{"compound": "cubic Nb3AuZn", "space_group": "No. 198", "method": "DFT (r2SCAN)", "volume [Å³/atom]": 16.9}
{"compound": "langasite-type Ba3Ga3NbSi2O14", "method": "DFT-PBEsol", "volume [Å³/atom]": 14.1}
{"compound": "monoclinic RbNb(PO4)2", "space_group": "No. 15", "method": "DFT (r2SCAN)", "volume [Å³/atom]": 15.9}
{"compound": "β-CaSiO3", "space_group": "No. 2", "method": "DFT (r2SCAN)", "volume [Å³/atom]": 13.2, "expt.": "volume 12.56 Å³/atom (diffraction)"}
{"compound": "orthorhombic LiNO2", "space_group": "No. 44", "method": "r2SCAN+D4", "volume [Å³/atom]": 9.9}
{"compound": "RbNaTe", "space_group": "P4/nmm", "method": "r2SCAN+rVV10", "volume [Å³/atom]": 36.6}
{"compound": "hexagonal CoMoN2", "space_group": "No. 194", "method": "DFT (r2SCAN)", "volume [Å³/atom]": 9.5}
{"compound": "TaSeS", "space_group": "P3m1", "method": "r2SCAN+D4", "volume [Å³/atom]": 21.1}
{"compound": "rhombohedral MgGa4N4", "space_group": "No. 160", "method": "hybrid DFT (HSE06)", "volume [Å³/atom]": 11.6}
{"compound": "monoclinic La2AgSBr5", "space_group": "No. 8", "method": "DFT (r2SCAN)", "volume [Å³/atom]": 29.4}
{"compound": "orthorhombic Lu2RhSn6", "space_group": "No. 65", "method": "DFT (r2SCAN)", "volume [Å³/atom]": 23.9}
{"compound": "monoclinic KPb3SbTe5", "space_group": "No. 12", "method": "r2SCAN+rVV10", "volume [Å³/atom]": 34.9}
{"compound": "monoclinic CsSbSe2", "space_group": "No. 8", "method": "DFT (r2SCAN)", "volume [Å³/atom]": 39.3, "expt.": "CsSbSe2 (P21/c): volume 35.65 Å³/atom (diffraction)"}
{"compound": "hexagonal LuCl3", "space_group": "No. 194", "method": "rev-vdW-DF2", "volume [Å³/atom]": 31.2}
{"compound": "hexagonal Zr2SnB", "space_group": "No. 194", "method": "r2SCAN+rVV10", "volume [Å³/atom]": 19.3}
{"compound": "orthorhombic LiDySiO4", "space_group": "No. 62", "method": "DFT (r2SCAN)", "volume [Å³/atom]": 11.9}